{"compound": "C4TaWZr2", "space_group": "P-1, No. 2", "method": "LDA", "density of states within about 0.4 eV of the Fermi level [states/eV per atom]": 0.316}
{"compound": "orthorhombic MgSiN2", "space_group": "Pna21", "method": "HSE06@PBE", "calculated smallest direct gap [eV]": 5.778, "experiment": "MgSiN2 (Pna21): smallest direct gap = 6.35 eV (film, optical transmittance)"}